tetragonal Sr6Al7O16F (I-42d)
functional: DFT (r2SCAN)
average electron effective mass: 0.55 m₀

triclinic Rb8CmO6 (P-1)
functional: r2SCAN+rVV10
average electron effective mass: 11.00 m₀

tetragonal ordered Sr0.5Ca0.5TiN2 (P4mm)
functional: DFT (r2SCAN)
average electron effective mass: 0.34 m₀

monoclinic Na3UV2S6 (C2/m)
functional: DFT (r2SCAN)
average electron effective mass: 4.40 m₀

Li6CdI8 (Fm-3m)
functional: r2SCAN+rVV10
average electron effective mass: 0.38 m₀

tetragonal LaAg2PuO2Te2 (P4mm)
functional: DFT (r2SCAN)
average electron effective mass: 17.00 m₀

InHfSbO6 (P-31c)
functional: DFT (r2SCAN)
average electron effective mass: 0.34 m₀

ErTmW2N6 (C2/c)
functional: DFT (r2SCAN)
average electron effective mass: 1.70 m₀

RbIrIO6 (P312)
functional: DFT (r2SCAN)
average electron effective mass: 7.20 m₀

monoclinic Ca2LaNbO6 (Pc)
functional: DFT (r2SCAN)
average electron effective mass: 1.90 m₀

double perovskite NaBa2ReO6
functional: DFT (r2SCAN)
average electron effective mass: 1.10 m₀

orthorhombic SrB2S4 (Cccm)
functional: DFT (r2SCAN)
average electron effective mass: 0.62 m₀

monoclinic K3H2Br3 (C2/m)
functional: r2SCAN+rVV10
average electron effective mass: 0.67 m₀

Cs2GeI2Br2 (I4/mmm)
functional: r2SCAN+rVV10
average electron effective mass: 0.18 m₀

tetragonal Cs2RbTaTe4 (I-42m)
functional: r2SCAN+rVV10
average electron effective mass: 0.90 m₀

monoclinic NiAsO4·H2O (C2/c)
functional: r2SCAN+U
average electron effective mass: 3.60 m₀

trigonal AcZrRuO6 (P312)
functional: DFT (r2SCAN)
average electron effective mass: 8.60 m₀

monoclinic AuNbS3 (P2_1/m)
functional: r2SCAN+rVV10
average electron effective mass: 0.56 m₀

monoclinic Al(OH)2Cl·2H2O (C2/c)
functional: r2SCAN+rVV10
average electron effective mass: 0.49 m₀

orthorhombic RbCdMoF6 (Imma)
functional: r2SCAN+U
average electron effective mass: 0.62 m₀

trigonal NaTlCdCl6 (P-31c)
functional: r2SCAN+rVV10
average electron effective mass: 0.90 m₀

RbTlPbO3 (P21/m)
functional: DFT (r2SCAN)
average electron effective mass: 0.58 m₀

monoclinic AuCl3 (gold(III) chloride) (P2_1/c)
functional: r2SCAN+rVV10
average electron effective mass: 2.70 m₀

monoclinic AgBiO(SeO4) (C2/c)
functional: DFT (r2SCAN)
average electron effective mass: 0.79 m₀

monoclinic RbC2O2 (C2/m)
functional: DFT (r2SCAN)
average electron effective mass: 5.50 m₀

Rb2ZnPH (P21/m)
functional: r2SCAN+rVV10
average electron effective mass: 0.54 m₀

monoclinic K2FeP2O6 (C2/m)
functional: r2SCAN+U
average electron effective mass: 22.00 m₀

monoclinic CuIn5S8 (C2)
functional: DFT (r2SCAN)
average electron effective mass: 0.20 m₀
observed: CuIn5S8 (alloy, Fd-3m): electron mass = 0.2 m_e (fit to temperature-dependent Hall data)

monoclinic ordered In0.5GaAl0.5O3 (C2/c)
functional: DFT (r2SCAN)
average electron effective mass: 0.30 m₀

cubic FrY3F10 (Fm-3m)
functional: DFT (r2SCAN)
average electron effective mass: 3.10 m₀

orthorhombic CsPuSbO6 (Imma)
functional: DFT (r2SCAN)
average electron effective mass: 1.70 m₀

triclinic C14H7Cl2FN2O3 (P-1)
functional: r2SCAN+rVV10
average electron effective mass: 5.50 m₀